Formula & Symmetry & System & Theory & Remark & Ionisation energy [eV] & measured \\
\hline
CuPt-ordered InAlP2(11-20) surface & R3m, rhombohedral & film thickness 4.0 Å & PBE0@PBE & - & 6.53 & - \\
monoclinic GeBiSbTe4 & P2/m, monoclinic & two-dimensional (2D) nanosheet, 2L & rev-vdW-DF2 & - & 4.88 & - \\
ZrPI & - & sheet & r2SCAN+rVV10 & doubtful & 6.84 & - \\
zinc-blende InAs & F-43m & (110) surface, 4.3 Å film & hybrid DFT (HSE06) & - & 5.48 & ionisation energy = 5.42 eV ((110) face) \\